Computed values

trigonal InGaSb2 (indium gallium antimonide) (space group P3m1) was studied in PBE, where its E_form equals -0.1 eV/atom. Within MACE-MPA-0+D3(BJ) (machine-learned potential), hexagonal Al2CO (space group P-6m2) is found to have an E_form of -1.3 eV/atom. Within PW91, tetragonal KAuCl4 (potassium gold chloride) (space group I4/mcm) (remark: doubtful: it includes the strain energy of another functional's geometry) is found to have an E_form of -0.9 eV/atom. Experiment gives KAuCl4 (P21/c) a formation enthalpy of -609 kJ/mol (isoperibol solution calorimetry). cubic Zn2HfO4 (zinc hafnium oxide) (space group Fd-3m) was studied in PBEsol, where its E_form equals -2.2 eV/atom. monoclinic TaWN2 (tantalum tungsten nitride) (space group Cm) was studied in PET-OMat-S (machine-learned potential), where its E_form equals -0.5 eV/atom. Within LDA, trigonal TiWC (titanium tungsten carbide) (space group P3m1) (remark: doubtful: it includes the strain energy of another functional's geometry) is found to have an E_form of -0.5 eV/atom. rhombohedral ZnGeN2 (space group R-3m) was studied in LDA (remark: doubtful: it includes the strain energy of another functional's geometry), where its E_form equals -0.1 eV/atom. SrCaZrTiO6 (space group I-4) was studied in PBE, where its E_form equals -3.2 eV/atom. Within r²SCAN, monoclinic Ru2GaP (ruthenium gallium phosphide) (space group P21) (remark: doubtful: it includes the strain energy of another functional's geometry) is found to have an E_form of -0.5 eV/atom. Within PBE, tetragonal Hf2ZrTiCu4Si8 (space group I4mm) is found to have an E_form of -0.5 eV/atom. Mn4Sb3As (space group P-6m2) was studied in PW91 (remark: doubtful: it includes the strain energy of another functional's geometry), where its E_form equals 0.0 eV/atom. orthorhombic PtNiGeSi (space group Pmn21) was studied in WC (remark: doubtful: it includes the strain energy of another functional's geometry), where its E_form equals -0.5 eV/atom. HfTaZr6Si8 (space group Pm) was studied in r²SCAN (remark: doubtful: it includes the strain energy of another functional's geometry), where its E_form equals -0.9 eV/atom. triclinic Ge2SeS3 (space group P1) was studied in LDA (remark: doubtful: it includes the strain energy of another functional's geometry), where its E_form equals -0.4 eV/atom. Within PBEsol, orthorhombic BaF2 (space group Pnma) is found to have an E_form of -3.9 eV/atom. In the lab, BaF2 (α) shows a formation enthalpy of -1208.8 kJ/mol (single crystal, 298.15 K, solution calorimetry). trigonal LaAl2Ge2 (lanthanum aluminum germanide) (space group P-3m1) was studied in PBE, where its E_form equals -0.5 eV/atom.